Simulation summary

CoFeNi (P3m1, no. 156), lattice parameters set to FeCoPd values
functional: PBEsol
density of states within about 0.2 eV of the Fermi energy: 1.421 states/eV per atom
⟨vF⟩: 2.138 10⁵ m/s
spin polarization ratio near the Fermi energy: -77.06 %
maximum atom-resolved spin moment: 2.684 Bohr magnetons

Cd3SSe2 (P-3m1), at 3 GPa
functional: PBEsol
a-axis length: 3.871 Å
cell length c: 9.504 Å
crystallographic density Dx: 7.099 g/cm³
average nearest-neighbor distance: 2.728 Å
⟨d⟩ from the Cd site to its 6 NNs: 2.740 Å

TlGe3VO9 (P-6c2)
functional: r2SCAN
magnetic moment: 0.0 μB per atom

ordered W0.5Mo0.5O3 (I4/mmm, no. 139), under 7.5 GPa
functional: PBEsol
average volume per atom: 13 Å3/atom

cubic spinel Ge3N4
functional: HSE06@PBE
theoretical electronic band gap: 3.3 eV

CoFe3 (P4/mmm), -1.5% biaxial strain in the (001) plane
functional: EAM (force field)
average volume per atom: 11 Å3/atom

CrCsO3Rb (Cmce, no. 64)
functional: PBE+U
formation energy from the elements: -2.0 eV per atom

B4N3Sb (Amm2, no. 38)
functional: SevenNet-0 (machine-learned potential)
remark: doubtful: it includes the strain energy of another functional's geometry
formation energy from the elements: -0.1 eV per atom

lime (CaO)
functional: revPBE+D3(BJ)
average volume per atom: 14 Å3/atom
observed: volume = 13.92 Å³/atom (298 K, diffraction)

BaAg2ZrTe4 (Cmm2)
functional: PBE
speed of sound (shear waves, polycrystal): 1.252 km s⁻¹
Debye temperature ΘD from the average sound velocity: 126.5 K

AgGaRe2 (P4/mmm, no. 123), under 4 GPa
functional: BLYP
density of states within about 0.2 eV of the Fermi energy: 0.865 states/eV per atom
⟨vF⟩: 4.427 10⁵ m/s

Bi2CoMnO6 (C2/c, no. 15)
functional: PBE+U
maximum atom-resolved spin moment: 3.310 Bohr magnetons

ordered Bi2Se0.5Te2.5, ultrathin sheet
functional: PBEsol
remark: doubtful: the k-points may have missed a band edge, or a crossing of bands
ionization potential (IP): 5.4 eV

Co2FePd (P-6m2, no. 187)
functional: PET-OMat-S (machine-learned potential)
bulk modulus B: 159 GPa

C2GeIn4 (R3m, no. 160)
functional: rev-vdW-DF2
formation energy from the elements: 0.8 eV per atom

Hf2Ti3N5 (C2/m)
functional: r2SCAN
density of states within about 0.2 eV of the Fermi energy: 0.388 states/eV per atom